wurtzite beryllium telluride, biaxially strained by +2.4% in the (0001) plane by r2SCAN => (0001) out-of-plane strain -0.705 %
C₃Si₂Ti (Pmm2) by HSE06 => theoretical band gap E_g 2.1 eV
zincblende magnesium telluride by GW (G0W0@HSE06) => theoretical band gap E_g 4.1 eV; vs observed: band gap 3.5 eV (quoted in the Experimental column of Table 1)
ZrPtGe (P21/m) by PBEsol => V/N 17 Å3/atom; vs observed: ZrPtGe (Pnma): volume 16.91 Å³/atom (295 K, diffraction)
aluminum monotelluride (Fm-3m), uniaxial [001] strain of +0.75% by PET-OMAD-S (machine-learned potential) => V/N 24 Å3/atom
MnFe2Si3 (Cmmm) by HSE03 => net spin moment 1.2 μB per atom
Cs₂F₆RbSb (Fm-3m) by SOGGA => theoretical minimum direct energy gap 3.983 eV
LiLuS₂ (R-3m) by PBEsol (remark: without LO-TO splitting) => maximum zone-center phonon frequency (no LO-TO splitting) 291 1/cm
Rb2ZrClI3Br2 (Cm), +3% uniaxial strain along [001] by PBEsol => lowest zone-centre optic mode frequency (negative when imaginary) 17.66 1/cm, relative permittivity ε_r (electronic contribution, averaged over directions) 3.904, mean long-wavelength refractive index 1.976
C₂GeSi₃ (I-4m2), biaxially strained by +1.5% in the (100) plane by HSE06 => theoretical band gap E_g 0.0 eV
CdH₅Rb₃ (I4/mcm) by r2SCAN => theoretical minimum direct energy gap 3.659 eV
CaMgN₂Rh₂ (Fmmm) by PBEsol => K_0 129 GPa